{"compound": "B2NAs", "space_group": "P-4m2, No. 115", "system": "at 6 GPa", "method": "r²SCAN", "atomic volume [Å³ per atom]": 9}
{"compound": "TaVN2", "space_group": "Imm2", "method": "r²SCAN", "formation enthalpy [eV atom⁻¹]": -1.3}
{"compound": "beta-cristobalite SiO2", "space_group": "I-42d", "system": "+1% uniaxial strain along [001]", "method": "GGA-PBEsol", "remark": "doubtful", "directionally averaged lattice thermal conductivity κL at room temperature [W/m-K]": 9.170, "lattice thermal conductivity κ⊥ (normal to c) at room temperature [W/m-K]": 9.289, "κL along the c axis at room temperature [W/m-K]": 8.932, "isotopically pure lattice thermal conductivity κ_pure at room temperature, averaged over x, y and z [W/m-K]": 9.183, "measured": "unstrained SiO2 (P3221): thermal conductivity = 6.21 W/(m K) (in the basal plane, 300 K, TPRC recommended value from measurements); unstrained SiO2 (amorphous, fused quartz): thermal conductivity = 1.38 W/(m K) (300 K); unstrained SiO2 (α-quartz, P3121): thermal conductivity = 8.8 W/(m K) (single crystal, along c, 350 K)"}
{"compound": "HfSn3O8", "space_group": "Immm, No. 71", "method": "GGA-PBEsol", "atomic volume [Å³ per atom]": 12}
{"compound": "Ga3AlAs4", "space_group": "R3m, No. 160", "method": "GGA-PBEsol", "remark": "without LO-TO splitting", "ω_max(Γ) [cm^-1]": 367}
{"compound": "PtP2", "space_group": "Pa-3", "system": "on the lattice of NiP2", "method": "GGA-PBEsol", "mean nearest-neighbour (NN) spacing [Å]": 2.147, "mean Pt-site bond distance (CN = 6) [Å]": 2.263}
{"compound": "zinc selenide", "system": "at 0.5 GPa", "method": "GGA-PBEsol", "atomic volume [Å³ per atom]": 22, "measured": "ZnSe (F-43m) at ambient pressure: volume = 22.55 Å³/atom (diffraction)"}
{"compound": "aluminum nitride", "system": "+3% uniaxial strain along [1-100]", "method": "GGA-PBEsol", "electron effective mass [m0]": 0.29}
{"compound": "cubic calcium fluoride", "system": "-2% biaxial strain in the (001) plane", "method": "HSE", "calculated bandgap [eV]": 9.6, "measured": "unstrained CaF2 (Fm-3m): band gap = 12.0 eV (298 K)"}
{"compound": "NbMo2Al", "space_group": "P4/mmm, No. 123", "method": "SevenNet-0 (machine-learned potential)", "remark": "doubtful: it relaxed to a cell whose proportions differ from the given one's by over 8%", "B0 [GPa]": 183}
{"compound": "dipotassium molybdate", "space_group": "Fd-3m, No. 227", "method": "PET-OMAD-S (machine-learned potential)", "atomic volume [Å³ per atom]": 17, "measured": "K2MoO4 (C2/m): volume = 18.21 Å³/atom (diffraction)"}
{"compound": "zinc telluride", "system": "-0.5% biaxial strain in the (110) plane", "method": "MACE-MPA-0 (machine-learned potential)", "E_strained − E_unstrained [meV per atom]": 0.401, "mean in-plane stress (negative in compression) [GPa]": -0.433}